DFT results

compound  symmetry  case  observed  theory  remark  calculated bandgap [eV]
ZrCo6P4  P-6m2  ε_biax = -1.2% in the (10-10) plane  -  DFT-PBEsol  -  0.0
VCo3  Pm-3m  +3% biaxial strain in the (111) plane  -  DFT (LDA)  -  0.0
BaHgZn2  R3m  with the lattice vectors of BaMgZn2  -  DFT-HSE06  -  0.0
Ga5Al2Sb7  I-4m2  -  -  DFT-HSE06  -  1.1
SnPt2S2Se4  P3m1  -  -  HSE06+D3(BJ)  doubtful  0.2
SrLaScO4  I4mm  -  -  GW (G0W0 from r²SCAN)  -  5.1
Mn4NiC2As  P-6m2  ε_biax = -0.8% in the (11-20) plane  -  DFT-HSE06  -  0.0
LiCrS2  C2/m  P = 1.5 GPa  -  HSEsol  doubtful: the k-points may have missed a band edge, or a crossing of bands  2.1
BaSr3O8  Pmm2  -  -  DFT-HSE06  -  4.2
TiSi3O8  Cmmm  -  -  GW (G0W0 from r²SCAN)  -  4.2
Sn2WMoTe8  P3m1  -  -  r²SCAN+rVV10  -  0.0
TiW2Al5  P4/mmm  +0.5% uniaxial strain parallel to [110]  -  DFT-PBEsol  -  0.0
Sr2AgHgBi2  P3m1  -  -  DFT-HSE06  -  0.0
La2PtAs2  P6_3/mmc  ε_biax = +1.5% in the (0001) plane  -  N12  -  0.0
iron indium sulfide  I-4  -  FeIn2S4 (alloy, Fd-3m): band gap = 1.38 eV (300 K, optical transmission)  DFT-r2SCAN  -  0.3
nickel germanide  C2/m  ε_biax = +1% in the (001) plane  -  DFT-HSE06  -  0.0
TaZr2Se4Te2  P3m1  -  -  rev-vdW-DF2  -  0.0
Ta3Mo5  Imm2  -  -  DFT-HSE06  -  0.0
V10Cr  C2/m  -  -  DFT-HSE06  doubtful: it relaxed to a cell whose proportions differ from the given one's by over 8%  0.0
InIrF6  R-3  -  -  N12-SX  -  3.6
Ge2Si  I4/mmm  -  -  DFT-HSE06  -  0.0
AlSbSe2Te  P3m1  -  -  HSE06+D3(BJ)  -  0.0
NiSbO2  C222_1  non-spin-polarized  -  DFT-HSE06  -  0.0
CsRb2BiO4  I-42m  -  -  DFT-HSE06  -  3.5